- Pt₅Rh₃ [C2], neutral V_Pt defect (next to 6 Pt and 6 Rh), supercell size: 32 atoms: DFT (r2SCAN) electronic density of states near the Fermi level (within about 0.4 eV) 1.475 states/eV per atom
- ZnGaInO₄ [R3m], Nb_In defect, 1/4 substitution: DFT (r2SCAN) (remark: doubtful: the moment doesn't fit the electron count, so bands are partly filled on this k-mesh) net magnetic moment of the simulation cell (spin only) 1.508 μ_B, maximum local spin moment 0.858 μ_B
- SnRhY₂(100) [P2₁/m], 17.4 Å thick layer: TASK electronic density of states near the Fermi level (within about 0.2 eV) 0.523 states/eV per atom
- GaAlSrS₄ [I222]: DFT (r2SCAN) incompressibility 40 GPa
- RuCrMo₂N₄(112̄0) [P3m1], 7.0 Å thick layer: r2SCAN+rVV10 surface energy σ 2.52 J/m²
- Fe₄DySi₂ [P4₂/mnm]: DFT (PBEsol) length of lattice vector a 6.953 angstrom, cell parameter along the c axis 3.706 angstrom, crystal density 8.194 g/cm^3, average nearest-neighbor distance ⟨dNN⟩ 2.394 angstrom, smallest interatomic separation 2.331 angstrom; vs observed: a = 7.169 Å (single crystal, single-crystal X-ray diffraction)
- VMo₃Se₄Te₄ [P3m1], neutral Vac_Te defect (site 3 of 4), 36 atoms per supercell, pure elements as reference: rVV10 defect formation enthalpy ΔHf 2.33 eV
- Y₆PSb₅ [C2/m]: DFT (r2SCAN) cell volume per atom 28.7 Å³ per atom
- ordered Hf₀.₂Zr₀.₈C [C2/m], neutral V_C defect (site 1 of 3), 30 atoms per supercell, pure elements as reference: DFT (PBEsol) defect formation enthalpy ΔHf 0.89 eV
- ordered BaAl₁.₅Ga₀.₅Se₄ [Pm]: DFT (r2SCAN) crystal density 4.284 g/cm^3, average nearest-neighbor distance ⟨dNN⟩ 2.536 angstrom, length of lattice vector a 6.228 angstrom, lattice parameter b 11.49 angstrom, cell parameter along the c axis 6.514 angstrom, cell angle beta (conventional cell) 118.5 deg
- ZrTaS₄ [P2/m], P_S defect (next to 2 Ta and 1 Zr), 1/16 substitution: HSE06+D3(BJ) (remark: doubtful: the average over energy may be far from the value at the Fermi level itself, and can even change the other way) electronic density of states near the Fermi level (within about 0.4 eV) 0.281 states/eV per atom
- NiUSb₂(100) [P4/nmm], 8.6 Å thick layer: DFT (PBEsol) E_vac − EF 4.03 eV
- PdGd₂BaO₅(101) [P4/mbm], 8.7 Å thick layer: DFT (r2SCAN) CBM depth below vacuum 3.11 eV
- CdI₂ [R3̄m], two-dimensional crystal, 1 ML: HSE06+D3 computed band gap 3.48 eV; vs observed: bulk CdI2 (phase not stated): band gap 3.48 eV
- Mg₂BaGe₂, (100)-oriented slab, approximately 9 Å thick, with Al on the outermost Mg sites: HSE12 computed band gap 0.00 eV
- Sc3CoIn2 [P4/mmm], neutral In vacancy, 24-atom cell, from the pure elements: r2SCAN+rVV10 defect formation enthalpy ΔHf 2.25 eV